crystal & symmetry & system & method & remark & result & lab value \\
\hline
SnGeSb$_4$Te$_8$ & P2/m, #10 & 2D slab, 2 monolayers & HSE06@PBE & - & VBM depth below vacuum 4.69 eV & - \\
(0001)-oriented C40 niobium disilicide surface & P6$_2$22, #180 & film thickness 4.4 Å & DFT-LDA & doubtful: it includes the strain energy of another functional's geometry & specific surface energy 2.41 J m⁻² & - \\
(100)-oriented HfTiN surface & Cmmm, #65 & film thickness 10.4 Å & r2SCAN meta-GGA & doubtful: it includes the strain energy of another functional's geometry & specific surface energy 2.23 J m⁻² & - \\
hcp copper & - & $\mathrm{Cu_{i}}^{×}$, 36-atom simulation cell, with respect to the elemental phases & MACE-MPA-0 (machine-learned potential) & - & formation energy 3.44 eV & - \\
HfWN2 & P-3m1 & (10-10) surface, 10.1 Å film & DFT (PBEsol) & - & D(E) averaged from about 0.2 eV below to about 0.2 eV above E$_F$ 0.334 states/eV per atom & - \\
zirconium(IV) carbide (ZrC) & - & (001)-oriented film, thickness ≈ 9 Å, Ta substituted for the outermost Zr & DFT (PBEsol) & - & D(E) averaged from about 0.2 eV below to about 0.2 eV above E$_F$ 0.201 states/eV per atom & - \\
CoPtAl2 & P21 & - & MACE-MPA-0 (machine-learned potential) & - & ΔH$_f$ -0.75 eV atom⁻¹ & - \\
InScGa$_2$O$_6$ & R3, #146 & - & DFT (PBEsol) & - & ΔH$_f$ -2.24 eV atom⁻¹ & - \\
InGa2AlAs4 & R3m & neutral As vacancy (next to 4 Ga), 32-atom cell, from the pure elements & PBE+D3(BJ) & doubtful: it includes the strain energy of another functional's geometry & formation energy 3.09 eV & - \\
2H-TaS2 & P63/mmc & sheet, 2 layers & rVV10 & - & D(E) averaged from about 0.2 eV below to about 0.2 eV above E$_F$ 0.825 states/eV per atom & - \\
(11-20)-oriented wurtzite indium monoantimonide surface & - & film thickness 4.6 Å & r2SCAN meta-GGA & - & electron affinity 3.62 eV & InSb (F-43m): electron affinity = 4.59 eV \\
GaAl2As3 & P3m1 & - & PBE0@PBE & - & theoretical largest gap near E$_F$ 2.307 eV; theoretical E$_{LUMO}$ − E$_{HOMO}$ 2.307 eV & - \\
tantalum disilicide (TaSi$_2$) & - & (0001)-oriented film, thickness ≈ 11 Å, Nb substituted for the outermost Ta & r2SCAN+SOC & - & D(E) averaged from about 0.2 eV below to about 0.2 eV above E$_F$ 0.665 states/eV per atom & - \\
(11-20)-oriented GaAlP$_2$ surface & P3m1, #156 & film thickness 11.5 Å & HSE06@PBE & - & electron affinity 3.75 eV & - \\
Hf$_2$TiC$_3$ & P-3m1, #164 & $\mathrm{Zr_{Ti}}$, site fraction 1/4 & r2SCAN meta-GGA & - & unit-cell parameter a 3.236 Å; lattice parameter c 7.914 Å; mean dopant-site bond length (CN = 6) 2.295 Å; relative change in volume per atom 2.138 % & - \\
2H-MoS2 & P63/mmc & Re substituting for Mo, 1 in 8 & rSCAN & doubtful: it includes the strain energy of another functional's geometry & substitutional energy 2.06 eV & - \\
Li$_2$MnCoAs$_2$ & P-4m2, #115 & - & PET-OMat-S (machine-learned potential) & - & modulus of rigidity (Hill average) 34.19 GPa; Young's modulus (Voigt–Reuss–Hill average) 86.40 GPa; elastic tensor component C$_{11}$ 120.7 GPa; elastic tensor component C$_{12}$ 44.04 GPa; elastic tensor component C$_{13}$ 32.29 GPa; elastic tensor component C$_{33}$ 95.32 GPa & - \\
Te5Se & P2 & Bi substituting for Te (site 3 of 3), 1 in 20 & DFT-LDA & doubtful: it includes the strain energy of another functional's geometry & substitutional energy -0.07 eV & - \\
C54 titanium disilicide & Fddd, #70 & $\mathrm{Al_{Si}}$, doped at 1 in 24, biaxially strained by +1% in the (001) plane & DFT (PBE) & - & unit-cell parameter a 4.854 Å; unit-cell edge length b 8.350 Å; lattice parameter c 8.578 Å; mean dopant-site bond length (CN = 10) 2.720 Å; relative change in volume per atom 0.411 % & - \\
CsK$_3$Br$_4$ & Im-3m, #229 & - & DFT (PBE) & - & bulk modulus B 15 GPa & - \\
hafnium zirconate (HfZrO$_4$) & Pmmn, #59 & (010) slab, film thickness 3.6 Å & SevenNet-l3i5 (machine-learned potential) & - & specific surface energy 0.81 J m⁻² & - \\
dibismuth tritelluride (Bi$_2$Te$_3$) & R-3m, #166 & 2D slab, 2 monolayers & HSE06 hybrid DFT & - & electron affinity 4.34 eV & Bi2Te3 (R-3m): electron affinity = 5.2 eV \\
(11-20)-oriented Ga$_2$NAs surface & P3m1, #156 & film thickness 5.4 Å & DFT (PBE) & - & theoretical minimum direct band gap 0.940 eV & - \\
O3-type NaCrS2 & R-3m & (11-20) surface, 5.3 Å film & r2SCAN meta-GGA & - & nearest-neighbor distance averaged over all atoms 2.410 Å; film thickness measured between the outermost atomic centers 4.176 Å; shortest interatomic contact 2.244 Å & - \\